Calculations on rhombohedral NaIrSSe in R3m with DFT-PBEsol yield a calculated band gap of 0.3 eV.

Calculations on HfZrPtS6 in P3m1 with r²SCAN+D3(BJ) yield a calculated band gap of 0.9 eV.

As measured, unstrained AlN (P63mc) has a band gap of 6.0 eV (direct). Calculations on AlN (+1% [0001] uniaxial strain) with PBEsol+D3(BJ) yield a calculated band gap of 4.2 eV.

Calculations on orthorhombic Ba₂Ir₂CoRhB₄ in C222 with SCAN+rVV10 yield a calculated band gap of 0.0 eV.

With WC, we obtain for trigonal Rb₂LaScS₄ in P-3m1 (using the Rb₂YScS₄ cell parameters) a calculated band gap of 1.8 eV.

With PBEsol0, we obtain for orthorhombic InAl₂P₃ in Pmn2₁ (using the InAl₂As₃ cell parameters) a calculated band gap of 2.6 eV.

With MS0, we obtain for trigonal ZnLaNi₂As₂ in P-3m1 (using the MgLaNi₂As₂ cell parameters) a calculated band gap of 0.0 eV.

Calculations on rhombohedral MgHg₃SeTe₃ in R3m (+0.8% biaxial strain parallel to (0001)) with DFT-HSE06 yield a calculated band gap of 0.2 eV.

With r²SCAN+D3(BJ)-ATM, we obtain for Y3PtZn2 in P-3m1 a calculated band gap of 0.0 eV.

With AM05, we obtain for orthorhombic Ba₂NiCu in Amm2 a calculated band gap of 0.0 eV.

Calculations on cubic Ta₃Ru in Pm-3n (using the Mo₃Ru cell parameters) with HSEsol+SOC yield a calculated band gap of 0.0 eV.

Measurements on LaSi5 (C2/m) find a band gap of 0 eV (a metal, no gap). Calculations on LaSi5 in Immm with DFT-HSE06 yield a calculated band gap of 0.0 eV.